* L21 Pd2MnSn: r²SCANh average volume per atom 16.4 Å^3/atom [experiment: volume 16.25 Å³/atom (diffraction)]
* monoclinic Ga2S3 [Cc]: HSE06+D3 theoretical band-gap energy 3.05 eV [experiment: band gap 2.8 eV]
* Na2W2O7 [Cmce]: DFT-PBE average volume per atom 15.1 Å^3/atom [experiment: volume 14.36 Å³/atom (diffraction)]
* barium gadolinium zinc oxide (BaGd2ZnO5) [No. 62]: HSE06+D3 static dielectric constant κ 19.8 [experiment: static permittivity 17.2 (ceramic, at 9.8 GHz)]
* hcp Tc [P63/mmc]: vdW-DF2 unit cell dimension a 2.817 angstrom, unit cell dimension c 4.499 angstrom [experiment: a = 2.735, c = 4.391 Å (hexagonal)]
* C15 HfCo2 [Fd-3m]: rev-vdW-DF2 Hf spin moment 0.06 μ_B, Co spin moment 0.35 μ_B
* erbium silicide (ErSi) [No. 63]: AM05 average volume per atom 20.3 Å^3/atom [experiment: volume 20.49 Å³/atom (diffraction)]
* monoclinic GeP [C2/m]: PET-OMATPES (a learned potential that was trained on r²SCAN), at its own relaxed structure and not DFT's average volume per atom 22.9 Å^3/atom [experiment: volume 20.75 Å³/atom (90 K, diffraction)]
* dysprosium gallium oxide (Dy3Ga5O12) [No. 230]: HSE06+D3 unit cell dimension a 12.180 angstrom [experiment: a = 12.32 Å (garnet)]
* EuF2 [Fm-3m]: PBE0 C33 119 GPa, C44 29.7 GPa, C66 29.7 GPa [experiment: C44 29.9 GPa (fluorite, single crystal, 300 K, ultrasonic)]
* α-Fe2O3: DFT-PBEsol shear modulus (isotropic average) 75.3 GPa, polycrystalline Young's modulus E 198 GPa, Poisson's ratio of a randomly oriented polycrystal 0.311, C11 284 GPa, C12 129 GPa, C13 117 GPa [experiment: shear modulus 91.04 GPa (α-Al2O3 type (trigonal), polycrystal, 298 K, resonance), Young's modulus 228 GPa (298 K), Poisson's ratio 0.311 (298 K), C11 355.9 GPa (single crystal, 298 K, ultrasonic)]
* cubic CsPbCl3 [No. 221]: HSEsol ΔEf -1.61 eV atom⁻¹
* zirconium germanide (Zr5Ge3) [No. 193]: r²SCAN+rVV10 energy required to separate the solid into free neutral atoms 6.16 eV atom⁻¹
* defect chalcopyrite ZnGa2Se4, on the r2SCAN structure: G0W0 from r²SCAN theoretical band-gap energy 2.90 eV [experiment: band gap 2.2 eV (defect chalcopyrite, 298 K, approximate)]
* barium manganese fluoride (BaMnF4) [No. 36]: optB88-vdW bulk elastic modulus 55 GPa
* YbAgGe [P-62m]: r²SCAN+D3 unit cell dimension a 7.052 angstrom, unit cell dimension c 4.212 angstrom [experiment: a = 7.05, c = 4.14 Å (hexagonal ZrNiAl-type, 300 K, diffraction)]